C18H18N4O4 (P-1): theory against experiment

Volume: calculated: r2SCAN+rVV10 8.97 Å³/atom | experiment: 9.46 Å³/atom (120 K, diffraction); 9.10 Å³/atom (150 K, diffraction)